DFT-r2SCAN gives RbScO2 (R-3m) a frequency of the highest optical mode at q = 0 neglecting LO–TO splitting of 526 cm^-1, a Raman shift of the strongest line from 120 to 400 cm⁻¹ of 365 cm^-1, a Raman efficiency of the most intense line between 120 and 400 cm⁻¹ of 111.0 10⁻⁹ per cm and steradian, a total Raman dS/dΩ (non-LO modes, 120–400 cm⁻¹) of 111.0 10⁻⁹ per cm and steradian and a fraction of the full spectrum's integrated Raman intensity due to the strongest line from 120 to 400 cm⁻¹ of 89 %.
DFT-r2SCAN predicts that YAlC (#63) has a frequency of the highest optical mode at q = 0 neglecting LO–TO splitting of 779 cm^-1, a lowest optical phonon frequency of 100 cm^-1 and a root mean square phonon frequency ω_rms of 328 cm^-1.
DFT-r2SCAN predicts that K3PtH6 (#225) has a frequency of the highest optical mode at q = 0 neglecting LO–TO splitting of 1870 cm^-1, a lowest optical phonon frequency of 92 cm^-1 and an in-phase vibration frequency of H and its periodic replicas of 1068 cm^-1.
DFT-r2SCAN predicts that epsilon-hafnium dihydride (#139) has a frequency of the highest optical mode at q = 0 neglecting LO–TO splitting of 1413 cm^-1, a lowest optical phonon frequency of 1022 cm^-1 and a partial-Hessian vibrational wavenumber of H (other atoms frozen) of 1191 cm^-1.
r²SCAN+rVV10 gives RbKSiS3 (#12) a frequency of the highest optical mode at q = 0 neglecting LO–TO splitting of 596 cm^-1, a Raman shift of the strongest line from 120 to 400 cm⁻¹ of 399 cm^-1, a Raman efficiency of the most intense line between 120 and 400 cm⁻¹ of 222.9 10⁻⁹ per cm and steradian, a total Raman dS/dΩ (non-LO modes, 120–400 cm⁻¹) of 443.4 10⁻⁹ per cm and steradian and a fraction of the full spectrum's integrated Raman intensity due to the strongest line from 120 to 400 cm⁻¹ of 41 %.
DFT-r2SCAN predicts that RaPbF6 (#148) has a frequency of the highest optical mode at q = 0 neglecting LO–TO splitting of 511 cm^-1, a strongest Raman mode frequency of 511 cm^-1, a scattering efficiency S of the strongest band at Raman shifts above 50 cm⁻¹ of 222.9 10⁻⁹ per cm and steradian, a total Raman scattering efficiency above 50 cm⁻¹ (excluding LO modes) of 349.8 10⁻⁹ per cm and steradian and a Raman peak area ratio A_strongest/A_total for non-LO modes above 50 cm⁻¹ of 64 %.
r²SCAN+rVV10 predicts that K2Li2Th3P4 (#166) has a frequency of the highest optical mode at q = 0 neglecting LO–TO splitting of 445 cm^-1, a lowest optical phonon frequency of 44 cm^-1 and an in-phase vibration frequency of K and its periodic replicas of 77 cm^-1.
DFT-r2SCAN predicts that Li3AuN4 (#164) has a frequency of the highest optical mode at q = 0 neglecting LO–TO splitting of 1978 cm^-1, a lowest optical phonon frequency of 51 cm^-1 and a root mean square phonon frequency ω_rms of 628 cm^-1.
r²SCAN+rVV10 predicts that MgAl2S4 (I-4) has a frequency of the highest optical mode at q = 0 neglecting LO–TO splitting of 451 cm^-1, a Raman shift of the strongest line from 120 to 400 cm⁻¹ of 216 cm^-1, a Raman efficiency of the most intense line between 120 and 400 cm⁻¹ of 449.0 10⁻⁹ per cm and steradian, a total Raman dS/dΩ (non-LO modes, 120–400 cm⁻¹) of 608.4 10⁻⁹ per cm and steradian and a fraction of the full spectrum's integrated Raman intensity due to the strongest line from 120 to 400 cm⁻¹ of 71 %.
DFT-r2SCAN gives YIr3BeSi (#187) a frequency of the highest optical mode at q = 0 neglecting LO–TO splitting of 599 cm^-1, a lowest optical phonon frequency of 61 cm^-1 and an in-phase vibration frequency of Y and its periodic replicas of 106 cm^-1.
r²SCAN+rVV10 predicts that NaYCl4 (#13) has a frequency of the highest optical mode at q = 0 neglecting LO–TO splitting of 305 cm^-1, a Raman shift of the strongest line from 120 to 400 cm⁻¹ of 305 cm^-1, a Raman efficiency of the most intense line between 120 and 400 cm⁻¹ of 26.4 10⁻⁹ per cm and steradian, a total Raman dS/dΩ (non-LO modes, 120–400 cm⁻¹) of 90.5 10⁻⁹ per cm and steradian and a fraction of the full spectrum's integrated Raman intensity due to the strongest line from 120 to 400 cm⁻¹ of 14 %.
DFT-r2SCAN gives Li5NiCuSi2 (#11) a frequency of the highest optical mode at q = 0 neglecting LO–TO splitting of 489 cm^-1, a lowest optical phonon frequency of 86 cm^-1 and a root mean square phonon frequency ω_rms of 309 cm^-1.
DFT-r2SCAN gives NaBaNiH3 (P63/mmc) a frequency of the highest optical mode at q = 0 neglecting LO–TO splitting of 1669 cm^-1, a frequency of the most intense IR-active mode of 1531 cm^-1, an IR intensity ratio I_max/ΣI of 37 %, an IR intensity of the strongest mode of 1246 km/mol per formula unit and a summed intensity of all IR-active modes per unit volume of 38.62 km/mol per Å³.
r²SCAN+rVV10 predicts that barium orthotitanate (#63) has a frequency of the highest optical mode at q = 0 neglecting LO–TO splitting of 597 cm^-1, a Raman shift of the strongest line from 120 to 400 cm⁻¹ of 132 cm^-1, a Raman efficiency of the most intense line between 120 and 400 cm⁻¹ of 1169.6 10⁻⁹ per cm and steradian, a total Raman dS/dΩ (non-LO modes, 120–400 cm⁻¹) of 2318.6 10⁻⁹ per cm and steradian and a fraction of the full spectrum's integrated Raman intensity due to the strongest line from 120 to 400 cm⁻¹ of 35 %.
r²SCAN+rVV10 predicts that Cs2PdTeSe (#44) has a frequency of the highest optical mode at q = 0 neglecting LO–TO splitting of 213 cm^-1, a scattering efficiency S of the strongest band at Raman shifts above 50 cm⁻¹ of 576.6 10⁻⁹ per cm and steradian, a total Raman scattering efficiency above 50 cm⁻¹ (excluding LO modes) of 2303.1 10⁻⁹ per cm and steradian and a Raman peak area ratio A_strongest/A_total for non-LO modes above 50 cm⁻¹ of 25 %.
DFT-r2SCAN gives RbK2AsO4 (#121) a frequency of the highest optical mode at q = 0 neglecting LO–TO splitting of 790 cm^-1, a Raman shift of the strongest line from 700 to 1400 cm⁻¹ of 790 cm^-1, a Raman efficiency of the most intense line between 700 and 1400 cm⁻¹ of 72.2 10⁻⁹ per cm and steradian, a total Raman dS/dΩ (non-LO modes, 700–1400 cm⁻¹) of 88.7 10⁻⁹ per cm and steradian and a fraction of the full spectrum's integrated Raman intensity due to the strongest line from 700 to 1400 cm⁻¹ of 58 %.
DFT-r2SCAN predicts that Y3Pd8Sb4 (#225) has a frequency of the highest optical mode at q = 0 neglecting LO–TO splitting of 197 cm^-1, a lowest optical phonon frequency of 48 cm^-1 and an in-phase vibration frequency of Y and its periodic replicas of 135 cm^-1.
r²SCAN+rVV10 predicts that TlSnF5 (#83) has a frequency of the highest optical mode at q = 0 neglecting LO–TO splitting of 585 cm^-1, a Raman shift of the strongest line from 120 to 400 cm⁻¹ of 150 cm^-1, a Raman efficiency of the most intense line between 120 and 400 cm⁻¹ of 84.8 10⁻⁹ per cm and steradian, a total Raman dS/dΩ (non-LO modes, 120–400 cm⁻¹) of 94.4 10⁻⁹ per cm and steradian and a fraction of the full spectrum's integrated Raman intensity due to the strongest line from 120 to 400 cm⁻¹ of 35 %.
r²SCAN+rVV10 gives alpha-cristobalite SiO2 (P41212) a frequency of the highest optical mode at q = 0 neglecting LO–TO splitting of 1181 cm^-1, a Raman shift of the strongest line from 120 to 400 cm⁻¹ of 244 cm^-1, a Raman efficiency of the most intense line between 120 and 400 cm⁻¹ of 23.1 10⁻⁹ per cm and steradian, a total Raman dS/dΩ (non-LO modes, 120–400 cm⁻¹) of 31.2 10⁻⁹ per cm and steradian and a fraction of the full spectrum's integrated Raman intensity due to the strongest line from 120 to 400 cm⁻¹ of 31 %. When SiO2 (P41212) is measured, the highest zone-centre phonon is 1196 cm⁻¹ (powder, infrared spectroscopy).
r²SCAN+rVV10 predicts that KCu4Se3 (#123) has a frequency of the highest optical mode at q = 0 neglecting LO–TO splitting of 201 cm^-1, a lowest optical phonon frequency of 47 cm^-1 and an in-phase vibration frequency of K and its periodic replicas of 104 cm^-1.
DFT-r2SCAN predicts that BaSn5 (#191) has a frequency of the highest optical mode at q = 0 neglecting LO–TO splitting of 138 cm^-1, a lowest optical phonon frequency of 28 cm^-1 and an in-phase vibration frequency of Ba and its periodic replicas of 72 cm^-1.
DFT-r2SCAN gives SrAg2Si2 (#139) a frequency of the highest optical mode at q = 0 neglecting LO–TO splitting of 410 cm^-1, a lowest optical phonon frequency of 87 cm^-1 and an in-phase vibration frequency of Sr and its periodic replicas of 120 cm^-1.
DFT-r2SCAN gives Li2BaSi (Pmmn) a frequency of the highest optical mode at q = 0 neglecting LO–TO splitting of 404 cm^-1, a lowest optical phonon frequency of 55 cm^-1 and a root mean square phonon frequency ω_rms of 244 cm^-1.
DFT-r2SCAN predicts that K2Al2As2O7 (#166) has a frequency of the highest optical mode at q = 0 neglecting LO–TO splitting of 1078 cm^-1, a frequency of the most intense IR-active mode of 716 cm^-1, an IR intensity ratio I_max/ΣI of 58 %, an IR intensity of the strongest mode of 4152 km/mol per formula unit and a summed intensity of all IR-active modes per unit volume of 32.86 km/mol per Å³.